DFT results

Compound	Symmetry	Case	Theory	Remark	Result	experimental value
tetragonal Y$_2$MnSe$_4$	#141	-	PBEsol+DMFT	-	largest paramagnetic-state d-shell local moment at long times 4.828 μB; largest unscreened (instantaneous) d-shell local moment 4.846 μB	-
orthorhombic Lu$_2$S$_2$Te	#71	-	LDA	doubtful: it includes the strain energy of another functional's geometry	heat of formation -1.8 eV/atom	-
In2ZrTe3	C2/m	-	LDA	-	theoretical band-gap energy 0.0 eV	-
hexagonal LaPd$_3$In$_2$	#194	neutral lanthanum self-interstitial (La$_\text{i}$), 36-atom cell, from the pure elements	r2SCAN	doubtful	formation energy 2.1 eV	-
Sc5As4Se	I4/m	(110) surface, 12.1 Å film	LDA	-	density of states within about 0.2 eV of the Fermi energy 0.232 states/eV per atom	-
monoclinic YPt$_2$Pd$_3$	#12	substitutional zinc impurity at the platinum site (Zn$_\text{Pt}$) (next to 6 Pd and 6 Pt), 1 in 12	PET-OMat-S (machine-learned potential)	-	substitutional energy -0.6 eV	-
kesterite Cu2ZnGeS4	I-4	Ni substituting for Ge, 1 in 5	r2SCAN	-	net spin magnetic moment per cell 2 μB; largest atomic spin magnetic moment 1.271 μB	-
tetragonal Ba$_2$Sr$_2$P$_2$O	#139	(100) face, 4.8 Å film	PBEsol	-	E$_{vac}$ − E$_{VBM}$ 2.3 eV	-
Ca$_2$Au$_6$Sb	-	(10$\bar{1}$0)-oriented film, about 11 Å thick (on the ordered crystal's own axes), with Cu for the outermost Au	PBEsol	-	WF 3.6 eV	-
orthorhombic Sc$_3$P	#62	-	HSE06	-	density of states within about 0.4 eV of the Fermi energy 0.530 states/eV per atom	-
Mn2As2O7	C2/m	(110) surface, 10.4 Å film	HLE17	not the ground state	CBM depth below vacuum 5.5 eV	-
orthorhombic ReMo₂TaSe₈	Pmm2	Sb(Mo) (site 2 of 2), sublattice concentration 1/4	LDA+SOC	-	density of states within about 0.4 eV of the Fermi energy 0.383 states/eV per atom; net spin magnetic moment per cell 0.006 μB; largest atomic spin magnetic moment 0.001 μB	-
tetragonal Ag$_4$CuIn	#123	-	r²SCAN+SOC	-	density of states within about 0.4 eV of the Fermi energy 0.285 states/eV per atom	-
trigonal Ga$_2$Al$_4$N$_3$As$_3$	#156	substitutional silicon impurity at the aluminum site (Si$_\text{Al}$) (next to 4 As), 1 in 12	r2SCAN	-	lattice parameter a 3.561 angstrom; lattice parameter c 17.69 angstrom; average distance from the dopant site to its 4 nearest neighbors 2.294 angstrom; atomic volume change ΔΩ/Ω$_0$ -0.116 %	-
alpha-BaCu$_2$S$_2$	-	-	r2SCAN	-	average volume per atom 19 Å3/atom	volume 19.67 Å³/atom (diffraction)
rock-salt KBr	Fm-3m	-	WC	-	average volume per atom 35 Å3/atom	volume 35.69 Å³/atom (diffraction)